Computed values

Within r2SCAN+U, Tl₂V₂Cl₅F (P4/mmm) is found to have a cell volume per atom of 23.0 Å³ per atom.
Tl4TeO5 (P21) was studied in r2SCAN+rVV10, where its cell volume per atom equals 18.6 Å³ per atom.
Rb₂GaB₅O₁₀·4H₂O (C222₁) was studied in r²SCAN, where its cell volume per atom equals 11.5 Å³ per atom.
Al₂(BO₃)F₃ (R32) was studied in r²SCAN, where its cell volume per atom equals 9.5 Å³ per atom.
Within r²SCAN, trisodium niobate (P6₃mc) is found to have a cell volume per atom of 15.7 Å³ per atom. Measurements on Na3NbO4 (C2/m) find a volume of 12.16 Å³/atom (20 K, diffraction).
L11 PtCu was studied in r²SCAN, where its cell volume per atom equals 13.6 Å³ per atom.
Within GGA-PBE, SrAgSb (P6₃/mmc) is found to have a cell volume per atom of 29.1 Å³ per atom. In experiments on SrAgSb (P63/mmc), the volume is 27.93 Å³/atom (diffraction).
Within r²SCAN, CsHoCdTe3 (Cmcm) is found to have a cell volume per atom of 38.1 Å³ per atom. When it is measured, the volume is 36.72 Å³/atom (293 K, diffraction).